With r2SCAN, we obtain for ZrSc8N6 [R-3, no. 148] (under 1.5 GPa) a length of lattice vector a of 5.557 Å, a lattice constant c of 23.67 Å, a density of 4.210 g/cm^3, a ⟨dNN⟩ of 2.189 Å, a minimum first-shell coordination distance d_min of Zr of 2.290 Å and a maximum first-shell bond length around zirconium of 2.290 Å.
With mBEEF, we obtain for FeLuSi [P4/nmm, no. 129] an atomic volume of 16.1 A^3/atom.
With SevenNet-0 (machine-learned potential), we obtain for Sc2TlRbSe4 [P-6m2, no. 187] a lowest zone-center optical phonon frequency (negative if imaginary) of 32.17 1/cm.
With PBEsol, we obtain for SnCoIrMn [F-43m, no. 216] (+2% [110] uniaxial strain, lateral dimensions fixed) a ⟨dNN⟩ of 2.641 Å, a minimum first-shell coordination distance d_min of Mn of 2.636 Å and a maximum first-shell bond length around manganese of 2.690 Å.
Calculations on CoSr3C3P2N [Pm, no. 6] with SevenNet-l3i5 (machine-learned potential) yield an atomic volume of 22.3 A^3/atom.
Calculations on scandium(III) sulfide [Fddd, no. 70] with LC-ωPBE yield a calculated band gap of 6.69 eV. In the lab, Sc2S3 (Fddd) shows a band gap of 2.78 eV.
Calculations on Zr2Au4Cd3 [C2/m] with HSE06 yield an atomic volume of 19.4 A^3/atom.
With r2SCAN, we obtain for Pb2Sr3Ba3SbGe3 [C2, no. 5] (ε_biax = +2% in the (010) plane, all other strains zero) a near-Fermi-level density of states (DOS, window half-width ≈ 0.4 eV) of 0.508 states/eV per atom, an E_strain of 6.980 meV per atom and a mean biaxial stress (tension positive) of 1.504 GPa.
Calculations on CsICl6 [R-3, no. 148] (ε_biax = -4.5% in the (0001) plane, all other strains zero) with HSE06 yield a calculated minimum direct energy gap of 3.360 eV, a median energy of optical excitations of 5.891 eV, an E_strain of 7.451 meV per atom and a mean biaxial stress (tension positive) of -0.811 GPa.
With PBEsol, we obtain for CaBe2Ge2-type Ir2YSi2 an atomic volume of 16.4 A^3/atom. Experiment gives it a volume of 16.12 Å³/atom (293 K, diffraction).
With r2SCAN+D3(BJ), we obtain for V2Pt3S4Se6 [P3m1] (-1.5% biaxial strain in the (0001) plane) a perpendicular strain ε⊥ along the (0001) normal of 2.798 %.
With HSE06, we obtain for orthorhombic iron disilicide ((010) plane strained biaxially by -2%) (remark: doubtful: two programs disagree under PBEsol) a conduction-band effective mass of 2.49 m_0.
Calculations on Mo2W2SeTe7 [P3m1, no. 156] (+2% [1-100] uniaxial strain) with LDA yield a calculated minimum direct energy gap of 0.463 eV.
With r2SCAN, we obtain for GaMgSiN3 [Cc, no. 9] ((001) plane strained biaxially by +2%) an atomic volume of 11.2 A^3/atom.
With r2SCAN, we obtain for PbGeTe6 [P4/mmm, no. 123] an atomic volume of 31.8 A^3/atom.
Calculations on AlNi2Cu5 [C2/m] (at 15 GPa) with EAM (force field) yield an atomic volume of 10.9 A^3/atom.
With rev-vdW-DF2, we obtain for ZrHf3Se3Te5 [P3m1, no. 156] (under 1 GPa) an atomic volume of 27.2 A^3/atom.
With SevenNet-l3i5 (machine-learned potential), we obtain for Li3TeS3F [R3m] (remark: without LO-TO splitting) a top zone-centre optical mode of 418 1/cm.
Calculations on Pt3Ti2ZrSi3 [P3m1, no. 156] ((0001) plane strained biaxially by +2%) with HSE06 yield a length of lattice vector a of 4.271 Å, a lattice constant c of 10.14 Å, a density of 8.873 g/cm^3, a ⟨dNN⟩ of 2.527 Å, a minimum first-shell coordination distance d_min of Ti of 2.504 Å and a maximum first-shell bond length around titanium of 2.594 Å.
Calculations on Au2NaK3As2 [Pm, no. 6] with PET-OMAD-S (machine-learned potential) yield a formation enthalpy of -0.46 eV atom⁻¹.
Calculations on Te2SeSO8 [Cm, no. 8] (-0.8% [100] uniaxial strain) with mBEEF yield a hole effective mass (harmonic mean over directions) of 3.404 m_0.
Calculations on CrVO4-type aluminum phosphate with G0W0+BSE yield a refractive index n at 589 nm with electron-hole interaction of 1.692. When AlPO4 (berlinite, P3121) is measured, the refractive index is 1.524 (at 589 nm).
With PBEsol, we obtain for cobalt carbodiimide [P63/mmc, no. 194] a bulk modulus B of 191 GPa.
Calculations on TaAg3SeTe3 [R3m, no. 160] with PBEsol yield an atomic volume of 25.5 A^3/atom.